Computed values

compound; space group; theory; average volume per atom [Å3/atom]; expt.
Sc2Ti2BiSb; I4mm, #107; r²SCAN; 21.9; -
Sr2MgSb2; Cmc21, #36; r²SCAN+rVV10; 33.7; -
Na5PuO5; C2/m, #12; r²SCAN; 14.0; -
C14H10N2O5Zn; P2/c, #13; r²SCAN+rVV10; 9.9; -
Cs2Pa3O8; C2/m, #12; r²SCAN; 22.4; -
Rh2FeSn; Fm-3m; r²SCAN; 15.0; -
V2Ru3Ge; Cmmm, #65; r²SCAN; 13.4; -
MnSbSe2; P21/m, #11; r²SCAN+rVV10; 24.8; -
Cs3ScNp2Te6; C2/m, #12; r²SCAN+rVV10; 39.2; -
Rb3Y3SnSe8; R-3m; r²SCAN+rVV10; 31.6; -
RbPHSe3; C2/m, #12; r²SCAN+rVV10; 26.0; -
BaGa; Pnma, #62; r²SCAN; 35.1; -
Ca12PtZn6; Im-3, #204; r²SCAN; 28.8; -
HfZrIn; I4mm, #107; r²SCAN; 22.4; -
Na2Mn2Si2O7; P21/c, #14; r²SCAN+U; 12.8; volume = 12.86 Å³/atom (diffraction)
LaRuIrP2; P4/nmm, #129; r²SCAN; 17.0; -
Ti5PtSb3; P63/mcm, #193; r²SCAN; 18.1; -
CePu2S3; P-3m1, #164; r²SCAN; 23.0; -
Au7Ga3; P63mc, #186; r²SCAN; 17.9; -
Ti2WAl; P4/mmm; r²SCAN; 16.1; -
K5NaO2Cl2; Amm2, #38; r²SCAN+rVV10; 24.4; -
Cu(SeO2)2(AsF6)2; C2, #5; r²SCAN; 14.4; -
Y3Mg; Immm; r²SCAN; 30.5; -
Ba3Cu2Sb4; C2/m, #12; r²SCAN+rVV10; 31.4; -